Experiment gives AlSb (F-43m) a volume of 28.86 Å³/atom (diffraction). When aluminium antimonide is calculated with PBEsol, the mean atomic volume is 29.3 Å^3/atom.
When L12 PdCu3 [Pm-3m] (ε_biax = -0.8% in the (001) plane) is calculated with optB86b-vdW (remark: doubtful), the ⟨v_F⟩ is 6.929 10⁵ m/s.